{"compound": "calcium tin nitride (CaSnN₂)", "space_group": "Pna2₁", "experimental value": "CaSnN2 (R-3m): band gap = 2.3 eV (UV-vis diffuse reflectance)", "method": "G0W0 with spin-orbit coupling", "calculated band-gap energy [eV]": 2.7}
{"compound": "indium gallium phosphide (InGa₂P₃)", "space_group": "Imm2", "method": "evGW0", "calculated band-gap energy [eV]": 2.3}